SnSe2 (P-3m1): calculated and measured properties

Lattice thermal conductivity at 300 K: calculated: Boltzmann equation in PET-MAD, on a structure that the potential relaxed and DFT didn't, by the Boltzmann equation in a learned potential 5.09 W/(m K) | measured: 6.9 W/(m K) (thermal conductivity, single crystal, in the basal plane, 300 K, laser flash)